Calculated properties

## Li5GdBi3 [#166]
DFT-PBE results
average volume per atom: 24 Å^3/atom

## Li5FeO4 [#41]
DFT-PBE results
average volume per atom: 10 Å^3/atom
experiment: Li5FeO4 (Pbca): volume 9.72 Å³/atom (diffraction)

## Lu3S4 [#220]
DFT-PBE results
average volume per atom: 19 Å^3/atom

## defect pyrochlore RbNiCrF6 [#74]
DFT-PBE results
average volume per atom: 15 Å^3/atom

## K5NaP2 [P-6m2]
DFT-r2SCAN results
average volume per atom: 33 Å^3/atom

## NaPt2O4 [P-1]
r2SCAN+rVV10 results
average volume per atom: 13 Å^3/atom

## LuAcS3 [#63]
DFT-r2SCAN results
average volume per atom: 25 Å^3/atom

## KFeSb2 [#51]
r2SCAN+rVV10 results
average volume per atom: 29 Å^3/atom

## ZrSnTe [#129]
r2SCAN+rVV10 results
average volume per atom: 24 Å^3/atom

## Li2SnSe3 [#9]
DFT-r2SCAN results
average volume per atom: 26 Å^3/atom
experiment: volume 25.08 Å³/atom (173 K, diffraction)

## ZrB [#55]
DFT-PBE results
average volume per atom: 14 Å^3/atom

## ZrMo2GaC2 [#194]
DFT-r2SCAN results
average volume per atom: 13 Å^3/atom